## SSeSn (R3m)
HSE06+D3 results
theoretical Eg^dir: 1.55 eV
theoretical Eg (with SOC): 1.14 eV
ρ: 5.39 g/cm³
energy relative to the most stable decomposition products: 21 meV atom⁻¹
experiment: SSeSn (alloy, P-3m1): band gap 1.59 eV (nanostructure, diffuse reflectance)